First-principles data

PET-OMat-S (machine-learned potential) gives YScSb$_4$ (space group Amm2, orthorhombic) (remark: without LO-TO splitting) a maximum zone-center phonon frequency (no LO-TO splitting) of 162 cm⁻¹.
rev-vdW-DF2 gives B2 RuAl (space group Pm$\bar{3}$m, cubic) (with the lattice vectors of RuGa) (remark: without LO-TO splitting) a maximum zone-center phonon frequency (no LO-TO splitting) of 292 cm⁻¹.
Tersoff (force field) gives ordered Si$_{0.625}$Ge$_{0.375}$ (space group P$\bar{4}$3m, cubic) (under uniaxial strain of -1.5% in the [110] direction) (remark: without LO-TO splitting) a maximum zone-center phonon frequency (no LO-TO splitting) of 507 cm⁻¹.
DFT-PBE gives ordered Ta$_{0.5}$Nb$_{0.5}$Sb (space group Imm2, orthorhombic) (remark: without LO-TO splitting) a maximum zone-center phonon frequency (no LO-TO splitting) of 225 cm⁻¹.
PW91 gives a two-dimensional (2D) nanosheet of GeSe (biaxially strained in plane by +1%) (remark: without LO-TO splitting) a maximum zone-center phonon frequency (no LO-TO splitting) of 225 cm⁻¹.
Experiment gives unstrained GaP (F-43m) a highest zone-centre phonon of 366 cm⁻¹ (300 K, infrared reflectivity). DFT-PBEsol predicts that GaP (space group R$\bar{3}$m, rhombohedral) (ε$_{biax}$ = -1.5% in the (0001) plane) (remark: without LO-TO splitting) has a maximum zone-center phonon frequency (no LO-TO splitting) of 465 cm⁻¹.
PET-OMat-S (machine-learned potential) gives CuCoAl$_2$ (space group I4/mmm, tetragonal) (remark: without LO-TO splitting) a maximum zone-center phonon frequency (no LO-TO splitting) of 341 cm⁻¹.
MACE-MPA-0 (machine-learned potential) predicts that CrVP$_2$ (space group Imm2, orthorhombic) (remark: without LO-TO splitting) has a maximum zone-center phonon frequency (no LO-TO splitting) of 352 cm⁻¹.
When unstrained InP (zincblende, F-43m) is measured, the highest zone-centre phonon is 308.2 cm⁻¹ (4.2 K, quoted from earlier work). GFN1-xTB (tight binding) predicts that zinc-blende InP (space group F-43m) (+2% uniaxial strain along [111]) (remark: without LO-TO splitting) has a maximum zone-center phonon frequency (no LO-TO splitting) of 329 cm⁻¹.
DFT-PBEsol predicts that TaSbO$_5$ (space group I4mm, tetragonal) (remark: without LO-TO splitting) has a maximum zone-center phonon frequency (no LO-TO splitting) of 1007 cm⁻¹.
PBE+D3(BJ) predicts that ordered In$_{0.5}$Ga$_{0.5}$S (space group P$\bar{6}$m2, hexagonal) (remark: without LO-TO splitting) has a maximum zone-center phonon frequency (no LO-TO splitting) of 332 cm⁻¹.
MACE-MPA-0 (machine-learned potential) predicts that Tl$_2$OsBr$_6$ (space group Fm$\bar{3}$m, cubic) (with the lattice vectors of K$_2$OsBr$_6$) (remark: without LO-TO splitting) has a maximum zone-center phonon frequency (no LO-TO splitting) of 204 cm⁻¹.